Computed values

DFT-PBE predicts that Pb2ZrHfO6 in P4mm, tetragonal has a density of 8.791 g/cm^3, a nearest-neighbor distance averaged over all atoms of 2.148 angstrom, an a-axis length of 5.878 angstrom, a c of 4.264 angstrom and a shortest Pb–X distance (X any atom) of 2.589 angstrom.

PET-OMat-S+D3(BJ) (machine-learned potential) gives In2Al3As5 in R3m (-4.5% biaxial strain in the (0001) plane) a strain energy per atom of 44.99 meV/atom and a mean in-plane stress σ_∥ (positive = tensile) of -6.715 GPa.

SevenNet-l3i5+D3(BJ) (machine-learned potential) gives ScGaMgO4 in R3m, rhombohedral an enthalpy of formation of -2.8 eV per atom.

DFT-PBE gives LaTiSi2 in Pmn21, orthorhombic an a-axis length of 3.771 angstrom, a lattice constant b of 7.764 angstrom, a c of 5.423 angstrom, a density of 5.082 g/cm^3, a nearest-neighbor distance averaged over all atoms of 2.636 angstrom and a shortest La–neighbor distance in the first coordination shell of 2.984 angstrom.

DFT (LDA) predicts that SnHfO3 in R-3 (+3% biaxial strain in the (0001) plane, other dimensions held) has a hole effective mass m_h* harmonically averaged over directions of 0.652 m_0, a strain energy per atom of 20.73 meV/atom and a mean in-plane stress σ_∥ (positive = tensile) of 6.659 GPa.

DFT-PBEsol gives GaSbP2 in P-4m2, tetragonal (same cell size and shape as GaAlP2) (remark: without LO-TO splitting) a highest-frequency Γ mode without LO–TO splitting of 416 cm^-1.

DFT-PBE predicts that AgBiOTe in P4/nmm, tetragonal has a theoretical energy band gap of 0.2 eV.

Stillinger-Weber (force field) predicts that Cd5S2Se2Te in I-4m2, tetragonal ((100) plane strained biaxially by -0.75%) has a strain energy per atom of 1.031 meV/atom and a mean in-plane stress σ_∥ (positive = tensile) of -0.804 GPa.

DFT-PBE predicts that a sheet of TiPO3 has a total density of states (TDOS) at E_F of 0.321 states/eV per atom, a spin polarisation of the electronic states near the Fermi level of -67.75 % and a largest atomic spin magnetic moment of 0.599 Bohr magnetons.

DFT-PBEsol gives W4MoN5 in P-6m2, hexagonal ((0001) plane strained biaxially by +2%) a DOS within ~0.2 eV of E_F of 0.556 states/eV per atom, a strain energy per atom of 16.23 meV/atom and a mean in-plane stress σ_∥ (positive = tensile) of 13.18 GPa.

PET-OMat-S+D3(BJ) (machine-learned potential) predicts that Sb2Se2Te in R3m, rhombohedral ((0001) plane strained biaxially by -1%) has a strain energy per atom of 0.997 meV/atom and a mean in-plane stress σ_∥ (positive = tensile) of -0.594 GPa.

DFT-PBE predicts that In2GaPAs2 in I-4m2, tetragonal has a lowest zone-center optical phonon frequency (negative if imaginary) of 56.95 cm^-1.

DFT-PBE predicts that In2ScAlO6 in P4/mmm, tetragonal has a DOS within ~0.2 eV of E_F of 0.375 states/eV per atom.

PBE0@PBE gives ZnSnO3 in Ibam, orthorhombic a theoretical minimum direct energy gap of 3.869 eV. Measurements on ZnSnO3 (R-3) find an optical gap of 3.7 eV (at an unstated temperature, by optical absorption).

r2SCAN+D3(BJ)-ATM gives SnPtS2Se2 in P2/m (remark: doubtful: it relaxed to a cell whose proportions differ from the given one's by over 8%) an atomic volume of 23 Å³ per atom.

DFT-PBE predicts that CuGeO2 in P4/nmm, tetragonal (pressure: 5 GPa) has an atomic volume of 14 Å³ per atom.